C4H7BrINS2 [Cc, monoclinic] | r2SCAN+rVV10 | volume per atom 13.8 Å³ per atom [expt.: volume 14.56 Å³/atom (293 K, diffraction)]
Co(C2H8N2)(C2O4) [P-1, triclinic] | HSE06 | calculated bandgap energy 3.73 eV
Tl3CeU2Te6 [C2/m, monoclinic] | r2SCAN+rVV10 | maximum spin moment within an atomic sphere 2.75 Bohr magnetons
AgPd5Se8 [F-43m, cubic] | r2SCAN | ΔE_f -0.29 eV atom⁻¹
Rb2KUS4 [P2/m] | r2SCAN+rVV10 shifted to the HSE06 gap | refractive index at 589 nm in a direction 53° from the a axis 2.04 | index of refraction along b at a wavelength of 589 nm 2.25 | principal index of refraction at λ = 589 nm with vibration direction 35° from c 2.33
SrLa3Te4 [Cmmm, orthorhombic] | r2SCAN+rVV10 | single-crystal elastic constant C11 89.2 GPa | single-crystal elastic constant C12 11.7 GPa | single-crystal elastic constant C13 61.7 GPa | single-crystal elastic constant C22 139 GPa | single-crystal elastic constant C23 11.3 GPa | single-crystal elastic constant C33 89.1 GPa
CsLiPu2F8 [P2/m] | r2SCAN | electron DOS mass m_de 18 m_e | N_C (300 K) 1.9e+21 per cm³ | gap to the next-higher conduction band in the same spin channel 0.00 eV | energy separation to the opposite-spin conduction band minimum 1.56 eV | effective mass (holes) 24 m_e | density of states effective mass of holes 13 m_e
Na4Cr3UO14 [P-1, triclinic] | r2SCAN | distance between the nearest chromium and oxygen atoms 1.61 Å | distance between the nearest uranium and oxygen atoms 1.80 Å | distance between the nearest sodium and oxygen atoms 2.31 Å